formula  symmetry  method  atomic volume [Å³/atom]  lab value
Rb3Ca4F12  Im-3  DFT-r2SCAN  18.7  -
TiCoCu  I4mm  DFT-r2SCAN  12.7  -
Cs2MgVCl6  P-3m1  r²SCAN+U+rVV10  27.2  -
Sr6RhPt  Amm2  r²SCAN+rVV10  37.0  -
La3NiPt8  Cm  DFT-r2SCAN  19.2  -
CuSeO4 (copper selenate)  C2/c  DFT-r2SCAN  14.3  -
Ba2Bi2O2S3  C2/m  r²SCAN+rVV10  24.4  -
Ca2Ru2Zn15  R-3m  DFT-r2SCAN  15.6  -
Y3Pd3Ga8  Immm  DFT-r2SCAN  18.0  -
Mg4MoRh5  P4/mmm  DFT-r2SCAN  14.6  -
TlScSnTe3  P21/m  r²SCAN+rVV10  32.3  -
MnInTiTe3  P21/m  r²SCAN+rVV10  27.2  -
BaPdF6 (barium hexafluoropalladate)  R-3  DFT-r2SCAN  15.7  -
TlAgFeCl5  C2/c  r²SCAN+U+rVV10  27.6  -
SnS  P3m1  r²SCAN+rVV10  27.7  SnS (Pnma): volume 24.54 Å³/atom (diffraction)
KGaCl3  P21/c  r²SCAN+rVV10  28.6  -